DFT results

HSE06, as a correction to r2SCAN+rVV10 predicts that the (010) surface of RbErHgTe3 (space group Cmcm) (remark: 4f levels left out) has an ionisation energy by HSE06 of 3.19 eV and an electron affinity by HSE06 at the most stable face of 1.60 eV.

the study of doping limits (r2SCAN+rVV10, against HSE06's band edges) predicts that Pb2Bi2Se5 (space group P-3m1) has a n-type doping limit below the conduction-band bottom of 0.04 eV and a p-type doping limit above the valence-band top of 0.26 eV.

r2SCAN gives Sc3Ni2 (space group P4/mbm) a shear modulus of 16 GPa and a Young's modulus of 45 GPa.

r2SCAN gives Y4SiSe3 (space group I4/mmm) a volume of 24.3 Å³/atom.

r2SCAN+U gives monoclinic MoFeCa2O6 (space group P21/c, #14) a volume of 11.7 Å³/atom. In the lab, MoFeCa2O6 (P21/c) shows a volume of 11.52 Å³/atom (diffraction).

r2SCAN gives rhombohedral Y3AsO6 (space group R-3, #148) a density of 5.07 g/cm³, an energy above competing phases of 197 meV/atom and a cohesive energy of 6.30 eV/atom.

r2SCAN+rVV10 gives the neutral Va_Bi defect in monoclinic Bi2Au2Ba (space group P21/m, #11) a change of the net moment by a vacancy of 0.00 μB.

HSE06 predicts that BaScO3 (space group Pm-3m) (remark: the magnetic order is undecided) has a net magnetic moment of 0.20 μB/atom.

PBE0 predicts that triclinic TcZn16Si15O48 (space group P1, #1) (remark: the magnetic order is undecided) has a largest atomic moment of 1.42 μB and a magnetisation of 0.03 T.

r2SCAN+U gives monoclinic RuCoSrO5 (space group P21/c, #14) a bulk modulus of 91 GPa.

r2SCAN gives Pd5BiSe (space group P4/mmm) a shear modulus of 23 GPa and a Young's modulus of 67 GPa.

r2SCAN predicts that the (031) surface of YScAl (space group Cmcm) has a surface energy of 1.36 J/m2.

DD-RSH-CAM with spin-orbit coupling gives tetragonal Ag2KSbS4 (space group I-42m, #121) a calculated band gap of 1.86 eV.

HSE06 gives orthorhombic BeSiN2 (carriers: holes) a hole mass in HSE06, in the lightest direction of 0.79 mₑ, a hole mass in HSE06, in the heaviest direction of 2.57 mₑ, a density-of-states mass of the holes in HSE06 of 1.96 mₑ, an assured density-of-states mass of the holes in HSE06 of 1.96 mₑ, a complexity factor of the holes in HSE06 of 1.6 and an assured complexity factor of the holes in HSE06 of 1.6.

r2SCAN+rVV10 gives the (031) surface of orthorhombic Al9Ni2Ca3 (space group Immm, #71) (no spin) a surface energy of 1.21 J/m2.

r2SCAN predicts that RhAlGe (space group P21/m) has a density of 6.79 g/cm³, an energy above competing phases of 292 meV/atom and a states at Fermi level of 0.43 per eV per atom.